Simulation summary

We ran PBEsol+D3(BJ) on CdHgBr$_2$I$_2$ (space group P$\bar{4}$m2) (ε$_{biax}$ = -1.5% in the (001) plane) and found that its computed lowest direct bandgap is 1.185 eV.
When CaIn (space group Pm$\bar{3}$m) is calculated with GGA-PBE (remark: doubtful), the D(E) averaged from about 0.2 eV below to about 0.2 eV above E$_F$ is 0.496 states/eV per atom.
When 2H-CuInO$_2$ (space group P6$_3$/mmc) (ε$_{biax}$ = -3.6% in the (0001) plane, all other strains zero) is calculated with PBE0, the computed lowest direct bandgap is 3.717 eV.
When Ti$_3$V$_3$GaGe (space group R3) is calculated with GGA-PBE, the ΔE$_f$ is -0.27 eV/atom.
We ran HSE06+D3(BJ)-ATM on InGa$_3$Al$_2$N$_6$ (space group P3m1) and found that its computed lowest direct bandgap is 2.297 eV.
When CsLaS$_2$ (space group R$\bar{3}$m) is calculated with HSE06@PBE, the computed band-gap energy is 3.31 eV.
We ran RPBE on GeSiO$_4$ (space group Cmmm) (ε$_{biax}$ = +1% in the (100) plane) and found that its computed lowest direct bandgap is 2.144 eV.
When NaMg4LaAs4 (space group P2/m) is calculated with LDA, the computed lowest direct bandgap is 0.853 eV.
We ran GW (G₀W₀@PBE) on HfSSe (space group P3m1) and found that its computed band-gap energy is 1.29 eV.
We ran PBE+D3(BJ) on BiSb$_5$Te$_9$ (space group Cm) (ε$_{biax}$ = +1.2% in the (001) plane) and found that its total energy per atom referenced to zero strain is 1.916 meV atom⁻¹ and its direction-averaged in-plane stress σ$_{ip}$ (positive for tension) is 0.797 GPa.
We ran LDA on PdCo$_2$Si$_6$ (space group P$\bar{3}$m1) and found that its a-axis lattice constant is 3.764 angstrom, its cell length c is 9.760 angstrom, its calculated density is 5.447 g cm⁻³, its mean NN distance is 2.278 angstrom, its shortest Pd nearest-neighbour distance is 2.433 angstrom and its longest Pd–X distance (X = first-shell neighbor) is 2.596 angstrom.
When In2GaP3 (space group Imm2) (-0.75% uniaxial strain along [100]) is calculated with PBE+SOC, the m$_h$* (harmonic average over directions) is 0.175 m₀.
We ran PET-OMat-S (machine-learned potential) on NaBiSeTe (space group P3m1) and found that its Voigt–Reuss–Hill shear modulus is 4.23 GPa, its VRH-averaged elastic modulus E is 11.74 GPa, its elastic constant C$_{11}$ is 35.51 GPa, its elastic constant C$_{12}$ is 32.54 GPa, its elastic constant C$_{13}$ is 12.71 GPa and its elastic constant C$_{33}$ is 12.57 GPa.
When orthorhombic IrSi is calculated with PET-OMat-S (machine-learned potential), the mean atomic volume is 14.5 A^3/atom. Measurements on it find a volume of 13.99 Å³/atom (diffraction).
When KIO$_3$ (space group P1) is calculated with r²SCAN (remark: doubtful), the mean NN distance is 2.012 angstrom.
We ran LDA on Cu$_2$PbSnS$_5$ (space group P3m1) and found that its mean atomic volume is 18.1 A^3/atom.
We ran MACE-MPA-0 (machine-learned potential) on HfNb$_2$O$_6$ (space group P$\bar{3}$m1) and found that its mean atomic volume is 10.8 A^3/atom.
We ran GGA-PBEsol on Pb5Ga3 (space group Pmmm) and found that its mean atomic volume is 25.9 A^3/atom.
We ran GGA-PBE on CeNiPdAl$_3$ (space group P6$_3$/mmc) and found that its D(E) averaged from about 0.4 eV below to about 0.4 eV above E$_F$ is 1.234 states/eV per atom.
When Hf2V (space group P-3m1) (-2% biaxial strain in the (0001) plane) is calculated with GGA-PBE, the mean atomic volume is 19.2 A^3/atom.
When Sr$_2$ZnWO$_6$ (space group P2$_1$/c) (ε$_{biax}$ = +2% in the (001) plane, all other strains zero) is calculated with LDA, the direction-averaged in-plane stress σ$_{ip}$ (positive for tension) is 6.298 GPa.
We ran WC on D022 MoAl$_3$ and found that its D(E) averaged from about 0.2 eV below to about 0.2 eV above E$_F$ is 0.788 states/eV per atom and its average Fermi velocity is 3.006 10⁵ m/s.
We ran MACE-MPA-0 (machine-learned potential) on ZrTi$_4$N$_5$ (space group R$\bar{3}$m) (ε$_{biax}$ = -0.8% in the (0001) plane) and found that its mean atomic volume is 10.0 A^3/atom.
We ran SevenNet-0 (machine-learned potential) on Hf$_5$AlSiC$_3$ (space group R3m) (ε$_{biax}$ = +1% in the (0001) plane) and found that its mean atomic volume is 15.7 A^3/atom.